{"formula": "Cd2PS6Sb", "case": "neutral Sb-on-Cd antisite defect in a sheet, 30-atom cell, from the pure elements", "xc": "r2SCAN+D3(BJ)", "remark": "doubtful: it includes the strain energy of another functional's geometry", "formation enthalpy [eV]": 2.2}
{"formula": "AsHg2I", "sg": "R3m", "xc": "r2SCAN+D4", "DOS near E_F (about ±0.2 eV) [states/eV per atom]": 0.056}
{"formula": "Mg3STe2", "sg": "P-3m1", "case": "(11-20) surface plane, 4.0 Å film", "xc": "WC", "remark": "doubtful: it includes the strain energy of another functional's geometry", "surface formation energy [J/m2]": 0.5}
{"formula": "C54 TiSi2", "sg": "Fddd", "case": "(010) surface, 10.2 Å film", "experiment": "TiSi2 (Fddd): work function 4 eV", "xc": "RPBE", "work function φ [eV]": 4.5}
{"formula": "PtPd2", "sg": "I4/mmm", "case": "(001) surface, 5.9 Å film", "xc": "GGA-PBEsol", "remark": "doubtful: it includes the strain energy of another functional's geometry", "surface formation energy [J/m2]": 1.9}
{"formula": "MgZnO2", "sg": "P3m1", "case": "neutral O vacancy (site 5 of 6), 36-atom cell, from the pure elements", "xc": "MACE-MPA-0 (machine-learned potential)", "formation enthalpy [eV]": 5.9}
{"formula": "cesium cadmium phosphide (CsCd4P3)", "sg": "R-3m", "case": "(11-20) surface plane, 10.9 Å film", "xc": "r²SCAN", "IP [eV]": 4.1}
{"formula": "GePd4Pt2Si2", "sg": "Amm2", "case": "(110) surface plane, 6.9 Å film", "xc": "GGA-PBE", "work function φ [eV]": 4.7}
{"formula": "hafnium titanium vanadium oxide (HfTi2VO8)", "sg": "P2", "case": "Sb substituting for Hf, 1 in 4", "xc": "GGA-PBEsol", "total spin magnetic moment of the cell [μB]": 5, "maximum local spin moment [μB]": 0.850}
{"formula": "Pd-In-Sn compound PdInSn", "sg": "P3m1", "case": "neutral missing Sn atom, 27-atom cell, from the pure elements", "xc": "PET-OMat-S (machine-learned potential)", "formation enthalpy [eV]": 0.6}
{"formula": "hexagonal Ni3Sn", "xc": "GGA-PBE", "remark": "doubtful", "DOS near E_F (about ±0.2 eV) [states/eV per atom]": 0.581}
{"formula": "tellurium", "sg": "Pm-3m", "experiment": "Te (P3121): volume 33.94 Å³/atom (diffraction)", "xc": "PET-OMAD-S (machine-learned potential)", "volume [Å3/atom]": 31}
{"formula": "BiSbTe3", "sg": "R3m", "case": "sheet, 2 layers", "xc": "PBE+D3(BJ)", "avg. NN distance r_NN [Å]": 3.056, "distance between the outermost atomic planes [Å]": 17.56, "average interlayer spacing [Å]": 10.10}
{"formula": "GdScSi2", "sg": "Amm2", "case": "neutral Si vacancy (site 1 of 2), 28-atom cell", "xc": "GGA-PBE", "DOS near E_F (about ±0.4 eV) [states/eV per atom]": 0.709, "spin polarization around the Fermi energy [%]": -11.63, "total spin magnetic moment of the cell [μB]": 51.74, "maximum local spin moment [μB]": 7.042}
{"formula": "AlAs4In5P2", "sg": "Pmm2", "xc": "PET-OMat-S (machine-learned potential)", "compression modulus [GPa]": 54}
{"formula": "cadmium indium aluminum oxide (CdInAlO4)", "sg": "R3m", "xc": "GGA-PBEsol", "lattice parameter a [Å]": 3.317, "lattice parameter c [Å]": 26.93, "crystallographic density D_x [g cm⁻³]": 6.178, "avg. NN distance r_NN [Å]": 1.995, "average distance from Al to its 5 nearest neighbors [Å]": 1.896}